[hybrid DFT (HSE06)] PbInF7 (P21): computed minimum direct band gap = 4.07 eV
[hybrid DFT (HSE06)] rhombohedral SnZrBr6 (R-3, no. 148): computed minimum direct band gap = 2.58 eV
[DFT (r2SCAN)] tetragonal lithium calcium orthosilicate (I-42m, no. 121): computed minimum direct band gap = 6.73 eV
[hybrid DFT (HSE06)] cubic SnZrBa2O6 (Fm-3m, no. 225): computed minimum direct band gap = 5.89 eV [measured: BaZr0.5Sn0.5O3 (alloy, Pm-3m): band gap = 4.2 eV (UV-vis diffuse reflectance at room temperature)]
[hybrid DFT (HSE06)] half-Heusler PbNiHf: computed minimum direct band gap = 1.53 eV
[hybrid DFT (HSE06)] monoclinic AgNaO2 (C2/m, no. 12): computed minimum direct band gap = 2.66 eV
[hybrid DFT (HSE06)] rhombohedral RhBO3 (R-3c, no. 167): computed minimum direct band gap = 3.23 eV
[hybrid DFT (HSE06)] SnSi2O6 (C2/c): computed minimum direct band gap = 5.40 eV